Task: estimate the rVV10 result for C3H6CrN2O6 in P21/m ((001)-plane biaxial strain: -0.75%).
Answer: mean atomic volume 10.1 Å³/atom

Q: What does MACE-MPA-0 (machine-learned potential) give for double perovskite barium manganese tungstate (remark: not the ground state)?
A: The mean atomic volume is 14.6 Å³/atom.

Task: estimate the r2SCAN result for RbLiAuBr4 in Pmmm.
Answer: mean atomic volume 31.7 Å³/atom

Task: estimate the r2SCAN result for InGaS3 in P63/mmc.
Answer: mean atomic volume 21.2 Å³/atom

Q: What does PBEsol give for Sn3S in P6322?
A: The mean atomic volume is 26.5 Å³/atom.

Task: estimate the PET-OMat-S (machine-learned potential) result for Sc3Ni4Zn2 in C2/m.
Answer: mean atomic volume 15.0 Å³/atom

Q: What does r2SCAN give for CuNb13O33 in C2/m ((100)-plane biaxial strain: +1.5%)?
A: The mean atomic volume is 14.4 Å³/atom.
Experiment gives unstrained CuNb13O33 (C2/m) a volume of 14.04 Å³/atom (294 K, diffraction).

Q: What does SevenNet-l3i5 (machine-learned potential) give for BaSrPt2O6 in P3m1?
A: The mean atomic volume is 15.8 Å³/atom.